DFT results

Calculations on monoclinic Al3GaN3P (Cm, no. 8) (+3% biaxial strain parallel to (010), zero out-of-plane strain) with HISS yield a total energy per atom referenced to zero strain of 26.27 meV atom⁻¹ and an average in-plane stress (tensile positive) of 10.42 GPa.
In the lab, Al2SiO5 (P-1) shows a volume of 9.19 Å³/atom (diffraction). With MACE-MPA-0+D3(BJ) (machine-learned potential), we obtain for Al2SiO5 (Cmcm) a volume of 9.3 A^3/atom.
Calculations on Al4PN3 (Pm-3m) with TM yield a hole effective mass (harmonic mean over directions) of 0.424 m₀.
With WC, we obtain for rhombohedral ZnCaBr2 (R-3m, no. 166) a volume of 36.1 A^3/atom.